Calculated properties

crystal & space group & case & method & remark & highest phonon wavenumber at q = 0 (without LO–TO splitting) [cm^-1] & measured \\
\hline
cubic Ru$_{2}$AlO$_{4}$ & #227 & - & PET-OMat-S (machine-learned potential) & without LO-TO splitting & 645 & - \\
La2TiRuO6 & P4/mmm & - & MACE-MPA-0 (machine-learned potential) & without LO-TO splitting & 663 & - \\
tetragonal ZnSn$_{3}$O$_{4}$ & #107 & under uniaxial strain of -1% in the [001] direction & PBE+D3(BJ) & without LO-TO splitting & 549 & - \\
monoclinic Cu$_{2}$Al$_{2}$SSe$_{3}$ & #5 & - & PET-OMat-S (machine-learned potential) & without LO-TO splitting & 394 & - \\
SrHfO3 & P4/mbm & - & DFT-PBEsol & without LO-TO splitting & 796 & - \\
trigonal Hg$_{2}$SeTe & #156 & - & DFT (LDA) & without LO-TO splitting & 169 & - \\
Cd2PI & P3m1 & - & DFT (LDA) & without LO-TO splitting & 304 & - \\
hexagonal InAlO$_{3}$ & #194 & under uniaxial strain of +1% in the [0001] direction & DFT-PBEsol & without LO-TO splitting & 742 & - \\
cubic Ba$_{2}$ZrTiO$_{6}$ & #225 & (001) biaxial strain, ε = +2% & DFT-PBEsol & without LO-TO splitting & 755 & - \\
hexagonal WMoSe$_{4}$ & #187 & +2.25% biaxial strain in (0001), no Poisson relaxation & PBE+D3(BJ) & without LO-TO splitting & 342 & - \\
HfW & Pm-3m & +2.4% biaxial strain in the (110) plane, other dimensions held & DFT-PBEsol & without LO-TO splitting & 151 & - \\
tetragonal NaAgO & #139 & relaxed from I4/mmm & DFT-PBEsol & without LO-TO splitting & 514 & - \\
hexagonal iron selenide & #194 & with the lattice vectors of MnSe & DFT-PBE & without LO-TO splitting & 158 & - \\
Hg2CdSeTe2 & Imm2 & - & Stillinger-Weber (force field) & without LO-TO splitting & 228 & - \\
ReO3-type tungsten trioxide & - & (110) biaxial strain, ε = +1.5% & DFT-PBEsol & without LO-TO splitting & 568 & - \\
hexagonal lead telluride & #194 & (0001) biaxial strain, ε = -1.5% & DFT-PBE & without LO-TO splitting & 105 & unstrained PbTe (rock salt, Fm-3m): highest zone-centre phonon = 18 cm⁻¹ (5 K, optical spectroscopy) \\
trigonal Cd$_{2}$BeS$_{2}$Se & #156 & - & DFT-PBEsol & without LO-TO splitting & 595 & - \\
rhombohedral GeSi$_{3}$ & #160 & (0001) biaxial strain, ε = +1% & PET-OMat-S (machine-learned potential) & without LO-TO splitting & 475 & Si0.75Ge0.25 (diamond-type random alloy, Fd-3m): highest zone-centre phonon = 502 cm⁻¹ (film, 300 K, Raman scattering) \\
orthorhombic dicesium trisulfide & #36 & (010) biaxial strain, ε = +1% & DFT-PBEsol & without LO-TO splitting & 460 & - \\
rhombohedral Al$_{2}$NP & #160 & (0001) biaxial strain, ε = -1.5% & CHGNet 0.3.0 (machine-learned potential) & doubtful: it relaxed to a cell whose proportions differ from the given one's by over 8%; without LO-TO splitting & 475 & - \\
In2YAlN4 & Cm & - & DFT-PBE & without LO-TO splitting & 640 & - \\
NaCl-type barium sulfide & - & - & DFT-PBE & without LO-TO splitting & 141 & highest zone-centre phonon = 150 cm⁻¹ (infrared reflection TO mode) \\
monoclinic Bi$_{3}$Sb$_{3}$Se$_{4}$Te$_{5}$ & #8 & - & PET-OMat-S+D3(BJ) (machine-learned potential) & without LO-TO splitting & 171 & - \\
hexagonal AuHg & #194 & - & DFT-PBEsol & without LO-TO splitting & 170 & - \\